First-principles data

At the SevenNet-0 (machine-learned potential) level, CsLi2RhCl6 [R-3] (at 6 GPa) shows a volume of 21.9 Å³ per atom.
At the DFT (LDA) level, Pd3Ga [Pm-3m, no. 221] shows a volume of 14.0 Å³ per atom.
At the hybrid DFT (HSE06) level, ordered Li3As0.5Sb0.5 [P-6m2, no. 187] shows a volume of 17.6 Å³ per atom.
According to AM05, rock-salt SrO [Fm-3m] has a volume of 17.1 Å³ per atom. Experimentally, SrO (Fm-3m) has a volume of 17.01 Å³/atom (diffraction).
At the MACE-MPA-0 (machine-learned potential) level, SrMgCdN2 [I4mm, no. 107] shows a volume of 17.7 Å³ per atom.
According to DFT (LDA), Ti3S2Te4 [P3m1, no. 156] (at 2 GPa) has a volume of 21.9 Å³ per atom.
At the SevenNet-l3i5 (machine-learned potential) level, cadmium selenide [P3121, no. 152] (remark: doubtful) shows a volume of 26.6 Å³ per atom. As measured, CdSe (P63mc) has a volume of 28.05 Å³/atom (diffraction).
At the DFT (r2SCAN) level, PdCuSbO [P4/nmm, no. 129] shows a volume of 18.2 Å³ per atom.
According to DFT (PBEsol), Mg2LiNi [P4/mmm, no. 123] has a volume of 15.6 Å³ per atom.
According to BEEF-vdW, CuIn3Sb2Te2 [P-4m2] (-2% uniaxial strain along [100]) has a volume of 34.5 Å³ per atom.
According to SevenNet-0 (machine-learned potential), Na2Cu2ZrO4 [C2/m, no. 12] has a volume of 13.5 Å³ per atom.
According to CHGNet 0.3.0 (machine-learned potential), wurtzite beryllium oxide (+2% uniaxial strain along [1-100]) has a volume of 7.1 Å³ per atom. In the lab, unstrained BeO (P63mc) shows a volume of 6.90 Å³/atom (diffraction).
At the hybrid DFT (HSE06) level, ordered W0.5Mo2.5Nb [I4/mmm, no. 139] shows a volume of 16.0 Å³ per atom.
According to DFT (r2SCAN), YTiIr2 [P4/mmm, no. 123] has a volume of 17.3 Å³ per atom.
At the PET-OMat-S (machine-learned potential) level, ordered Ba0.5Ca0.5NiSi [P4mm, no. 99] shows a volume of 22.4 Å³ per atom.
According to DFT (r2SCAN), yttrium dialuminide [P6/mmm, no. 191] has a volume of 20.9 Å³ per atom.